Calculated properties

ordered Al₀.₄In₀.₂Ga₀.₄As [Cm, no. 8] (+1.2% biaxial strain parallel to (010)) was studied in PET-OMAD-S+D3(BJ) (machine-learned potential) (remark: without LO-TO splitting), where its highest Γ-point phonon frequency equals 355 cm-1. ferroelectric LiNbO3 [R3c] (+1% biaxial strain in the (11-20) plane) was studied in PBEsol (remark: without LO-TO splitting), where its highest Γ-point phonon frequency equals 871 cm-1. As measured, unstrained LiNbO3 (R-3) has a highest zone-centre phonon of 738 cm⁻¹ (powder, Raman scattering). SrTiSi2O7 [Cmcm] was studied in PBEsol (remark: without LO-TO splitting), where its highest Γ-point phonon frequency equals 1225 cm-1. Ti₂Co₃NiAl₆ [I4mm, no. 107] (P = 3 GPa) was studied in PBEsol (remark: without LO-TO splitting), where its highest Γ-point phonon frequency equals 396 cm-1. TiNi₂ [Fd3̄m, no. 227] was studied in r2SCAN (remark: without LO-TO splitting), where its highest Γ-point phonon frequency equals 412 cm-1. InGa₃As₃N [Pm, no. 6] (+2.4% uniaxial strain parallel to [001]) was studied in r2SCAN (remark: without LO-TO splitting), where its highest Γ-point phonon frequency equals 553 cm-1. ordered Cd₀.₆Zn₀.₄Se₀.₈Te₀.₂ [Cm, no. 8] (P = 2 GPa) was studied in PET-MAD-S 1.6 (machine-learned potential) (remark: without LO-TO splitting), where its highest Γ-point phonon frequency equals 226 cm-1. RhNiCuAl₃ [P4mm, no. 99] was studied in HSE06 (remark: without LO-TO splitting), where its highest Γ-point phonon frequency equals 388 cm-1.